Calculated properties

| Formula | Symmetry | Functional | Calculated energy gap [eV] | measured |
|---|---|---|---|---|
| tetragonal Sr2CaNAs | P4/mmm | HSE06 | 0.94 | - |
| In4AlP5 | I-4m2 | N12-SX | 2.01 | Al0.2In0.8P (P63mc): band gap 1.8 eV (nanostructure, 300 K, broad cathodoluminescence peak assigned to the shell) |